First-principles data

cinnabar mercury telluride(10-10) slab, film thickness 9.6 Å; r2SCAN (remark: doubtful: it includes the strain energy of another functional's geometry); E_surf 0.39 J/m^2
MoGe2 (Pnma), (001) surface, 8.5 Å film; PBE (remark: doubtful: it includes the strain energy of another functional's geometry); E_surf 2.24 J/m^2
Ta5Nb (P2/m), (100) surface, 11.3 Å film; WC; workfunction 4.05 eV
calcium magnesium silicide (Pnma), neutral Mg on the Ca site, cell size N_atoms = 24; r2SCAN; calculated electronic gap between occupied and empty levels 0.000 eV
iron(II) sulfide (P4/nmm); PBE+D3(BJ); heat of formation -0.60 eV atom⁻¹ [expt.: FeS (phase not stated): formation enthalpy -100.4 kJ/mol (298 K)]
sphalerite zinc telluride; Stillinger-Weber (force field); arithmetic mean of the Voigt and Reuss shear moduli 19.98 GPa; aggregate Young's modulus Y (VRH) 53.04 GPa; elastic tensor component C11 72.98 GPa; elastic tensor component C12 40.18 GPa; elastic tensor component C44 22.81 GPa; Poisson's ratio from the Hill-averaged bulk and shear moduli 0.327 [expt.: shear modulus 23 GPa (polycrystal, 298 K), Young's modulus 61.1 GPa, C11 71.5 GPa (cubic, single crystal, 298 K), C12 40.7 GPa (cubic), C44 32.1 GPa, Poisson's ratio 0.31]
gallium(II) sulfide, neutral vacancy on the S sublattice in a sheet, 36-atom host supercell, S-rich regime; PBEsol; formation enthalpy 2.81 eV
SiGe (P3m1); PBE; calculated maximum bandgap in the neighbourhood of the Fermi energy 0.471 eV; calculated electronic gap between occupied and empty levels 0.471 eV [expt.: Si0.5Ge0.5 (alloy, amorphous): optical gap 1.43 eV (film, hydrogenated a-Si,Ge:H, about 50 at.% Ge, magnetron sputtered, Tauc plot)]
IrCu (R-3m), neutral vacancy on the Ir sublattice, cell size N_atoms = 32; PBEsol; DOS near E_F (about ±0.4 eV) 0.976 states/eV per atom
Cd4Hg4Te7Se (P3m1); PBE (remark: doubtful: it includes the strain energy of another functional's geometry); heat of formation -0.29 eV atom⁻¹
wurtzite cadmium telluride (P6_3mc), neutral vacancy on the Cd sublattice, cell size N_atoms = 36; AM05 (remark: doubtful); net spin magnetic moment per cell 0.424 Bohr magnetons; largest atomic spin magnetic moment 0.062 Bohr magnetons
TaNb3O8(010) slab (Cmmm), film thickness 10.5 Å; PBE; DOS near E_F (about ±0.2 eV) 0.464 states/eV per atom
YLuTaNbO8 (P2); MACE-MPA-0 (machine-learned potential); cell volume per atom 12.4 A^3/atom
In3GaSc2N6 (Cm); AM05; cell volume per atom 14.5 A^3/atom
Ti3CoPd2Ge3 (Amm2); PET-OMat-S (machine-learned potential) (remark: without LO-TO splitting); highest phonon wavenumber at q = 0 (without LO–TO splitting) 277 cm⁻¹
Ag2Ni3Sn2 (Cm); r2SCAN; heat of formation 0.09 eV atom⁻¹
Ir2PtNiSi4 (Pm); PBE; cell volume per atom 14.2 A^3/atom
calcium cyanamide (R-3m), neutral N on the C site, vs. pure elements, 32 atoms/cell; PBE; formation enthalpy 3.63 eV
Fe2Co2PdPtMnNi (R3m); MACE-MPA-0 (machine-learned potential); heat of formation 0.03 eV atom⁻¹
cubic aluminum antimonide; PBEsol; cell parameter a 6.168 Å; ρ 4.210 g/cc; average nearest-neighbor distance 2.671 Å; minimum nearest-neighbour distance 2.671 Å [expt.: a = 6.136 Å (sphalerite, 298 K), density 4.218 g/cm³ (sphalerite)]
proustite (silver thioarsenite), Si substitutional on As, 1 out of 4; LDA (remark: doubtful: the moment doesn't fit the electron count, so bands are partly filled on this k-mesh); net spin magnetic moment per cell 0.849 Bohr magnetons; largest atomic spin magnetic moment 0.233 Bohr magnetons
Ag3Au5 (I4/mmm), neutral Au vacancy (next to 4 Ag and 8 Au), 32-atom cell, Au-rich; optB88-vdW (remark: doubtful: it includes the strain energy of another functional's geometry); formation enthalpy 0.73 eV
InScO3(11-20) slab (R3c), film thickness 5.4 Å; r2SCAN (remark: doubtful: it includes the strain energy of another functional's geometry); E_surf 1.41 J/m^2
β-gallium selenide, ultrathin sheet, 2-layer; SCAN; IP 5.72 eV [expt.: GaSe (phase not stated): ionisation energy 5.4 eV]
monoclinic sodium hydroxide, neutral vacancy on the Na sublattice, cell size N_atoms = 24; PBE0 (remark: doubtful: the moment doesn't fit the electron count, so bands are partly filled on this k-mesh); calculated maximum bandgap in the neighbourhood of the Fermi energy 4.037 eV; calculated electronic gap between occupied and empty levels 0.000 eV; net spin magnetic moment per cell 0.500 Bohr magnetons; largest atomic spin magnetic moment 0.154 Bohr magnetons
calcite-type sodium nitrate, Zn substitutional on Na, 1 out of 8; PBEsol; cell parameter a 5.018 Å; c 16.46 Å; mean distance between the dopant and its 6 nearest neighbours 2.138 Å; atomic volume change ΔΩ/Ω_0 -3.548 %
MoGeSi(110) slab (I4mm), film thickness 4.6 Å; PBEsol; E_surf 2.10 J/m^2
Mg2TiSnO6 (R3); PBE; direction-averaged hole mass m_h (harmonic mean) 1.596 m_0
Hf3NbS8 (P2/m), neutral Nb-on-Hf antisite (site 1 of 3), 24-atom cell; r2SCAN+rVV10; DOS near E_F (about ±0.4 eV) 0.349 states/eV per atom
2H-gallium antimonide; PBE; heat of formation -0.15 eV atom⁻¹ [expt.: GaSb (F-43m): formation enthalpy -41.9 kJ/mol]
WTiTe3Se, ultrathin sheet; MACE-MPA-0 (machine-learned potential); heat of formation -0.47 eV atom⁻¹
scandium (Fm-3m); PBE; Poisson's ratio from the Hill-averaged bulk and shear moduli 0.319; polycrystalline P-wave velocity 5.186 km/s; isotropic aggregate V_S 2.676 km/s; elastic Debye temperature θ_D 306.2 K [expt.: Sc (P63/mmc): longitudinal speed of sound 5.57 km/s, transverse speed of sound 3.07 km/s (polycrystal, transducer transit time), Debye temperature 360 K (low-temperature value); Sc (hcp, α, P63/mmc): Poisson's ratio 0.279 (298 K)]